LAK predicts that tetragonal NbRu5Al4 (P4/mmm) has a volume of 14.3 Å³/atom.
LDA gives Cu3Au-type PtNi3 a density of states within about 0.2 eV of the Fermi level of 1.657 states/eV per atom, a mean Fermi velocity of 2.541 10⁵ m/s, a spin polarisation near the Fermi level of -55.68 % and a largest spin moment on one atom of 0.627 μB.
r²SCAN gives MgHgZnTe3 (Imm2) a mean electron effective mass of 0.10 m_e.
PET-MAD-S 1.6 (machine-learned potential) gives monoclinic HfTi3Se8 (C2/m) (under 2 GPa) a volume of 22.1 Å³/atom.
rev-vdW-DF2 predicts that trigonal ZrSn2Te6 (P-31c) has a density of states within about 0.4 eV of the Fermi level of 0.732 states/eV per atom.
r²SCAN gives tetragonal ZrNbGa (I4/mmm) (+3% [110] uniaxial strain, lateral dimensions fixed) a density of states within about 0.2 eV of the Fermi level of 0.849 states/eV per atom, an energy relative to the unstrained cell of 13.22 meV/atom and a uniaxial stress, positive in tension of 7.591 GPa.
GGA-PBEsol predicts that CuAl2O4 spinel (under 6 GPa) has a density of states within about 0.4 eV of the Fermi level of 0.481 states/eV per atom, a spin polarisation near the Fermi level of -68.69 % and a largest spin moment on one atom of 0.639 μB.
r2SCAN+D3(BJ) predicts that monoclinic V3TeSe5 (Cm) (using the Ta3TeSe5 cell parameters) has a net magnetic moment of 0.37 μB/atom.
GGA-PBEsol predicts that monoclinic BaGd2Se3 (C2/m) (biaxially strained by +1.6% in the (100) plane) has a computed band gap of 0.00 eV.
GLLB-SC predicts that monoclinic CuNCO (P2_1/m) (biaxially strained by -0.75% in the (001) plane) has a computed band gap of 5.27 eV.
SG4 predicts that monoclinic Ba2C2Br (C2/c) (using the Ba2C2I cell parameters) has a density of states within about 0.2 eV of the Fermi level of 0.472 states/eV per atom.
GGA-PBEsol gives trigonal ZrGeSi2O8 (P3) a volume of 18.8 Å³/atom.
r2SCAN+D4 predicts that C6H4ClNO (P21) (at 1 GPa) has a volume of 10.4 Å³/atom.
HSE06 gives AlB2-type ZrB2 a computed band gap of 0.00 eV.
r²SCAN gives tetragonal Ni5CuGa4 (P4/mmm) (biaxially strained by -1.6% in the (001) plane) (remark: doubtful) an energy relative to the unstrained cell of 1.361 meV/atom.
GGA-PBEsol gives monoclinic SrScAgTe3 (C2/m) a formation energy of -1.07 eV/atom.
HSE06 gives hexagonal MgPtO3 (P6_322) a density of 7.765 g/cm³, a mean distance to the nearest neighbour of 2.046 Å, a lattice constant a of 5.003 Å, a lattice constant c of 5.276 Å and a mean distance from the Mg site to its 6 nearest neighbours of 2.189 Å.
HSE06 gives monoclinic Ag2SiTe3 (Cm) (shear strain of +6.75% between the [100] and [010] directions) a density of states within about 0.4 eV of the Fermi level of 0.249 states/eV per atom.
SG4 gives monoclinic Cu2Al2SeTe3 (C2) a mean electron effective mass of 0.12 m_e.
r2SCANh predicts that monoclinic Mg2CdZnTe4 (Cm) has a computed band gap of 2.36 eV.
EAM (force field) gives tetragonal FeCoPd6 (P4/mmm) a bulk modulus of 200 GPa.
SOGGA11 gives monoclinic CH3Br (P2_1/c) (using the CH3Cl cell parameters) a hole mass (harmonic mean over directions) of 3.242 m_e.
r2SCAN+D3(BJ) gives fluorite-type SnO2 a formation energy of -1.69 eV/atom. Measurements on SnO2 (rutile, P42/mnm) find a formation enthalpy of -138.8 kcal/mol.
HSE06+D3 predicts that C4H5BrClN3 (P-1) (+1.5% biaxial strain in the (001) plane) has a mean electron effective mass of 3.35 m_e.
HSE06 gives rhombohedral RuGaCl6 (R-3) (biaxially strained by +3% in the (0001) plane) a strain normal to the (0001) plane of -1.973 %.
SevenNet-0 (machine-learned potential) predicts that cubic IrSi2 (Fm-3m) (using the CoSi2 cell parameters) has an elastic constant C11 of 352.8 GPa, an elastic constant C12 of 394.8 GPa and an elastic constant C44 of -5.55 GPa.
GGA-PBEsol gives L10 CoPt (P4/mmm) (+4.5% biaxial strain in the (001) plane) a density of states within about 0.2 eV of the Fermi level of 1.320 states/eV per atom, a mean Fermi velocity of 3.386 10⁵ m/s, a spin polarisation near the Fermi level of -72.26 %, a largest spin moment on one atom of 1.900 μB, an orbital moment of the most magnetic element of 0.091 μB and an energy relative to the unstrained cell of 49.77 meV/atom. When CoPt (P4/mmm) is measured, the ordered moment is 1.7 μB (for Co, on a powder).
GGA-PBEsol gives tetragonal Sc2PdCu (P4/mmm) a formation energy of -0.58 eV/atom.
HSE06 predicts that cubic Hf6SnSi (Pm-3) has a density of states within about 0.2 eV of the Fermi level of 0.930 states/eV per atom, a shear modulus (Hill average) of 47.22 GPa, a Young's modulus (Hill average) of 125.0 GPa, an elastic constant C11 of 234.8 GPa, an elastic constant C12 of 59.44 GPa and an elastic constant C44 of 30.39 GPa.
HSE06@PBE predicts that trigonal Ag2PtF6 (P-3m1) (using the K2PtF6 cell parameters) has a computed band gap of 3.93 eV.
HSE06 predicts that trigonal La3Y2AlO9 (P3m1) has a computed smallest direct gap of 3.991 eV.
r²SCAN gives cubic PdCu4Ga (F-43m) a formation energy of -0.05 eV/atom.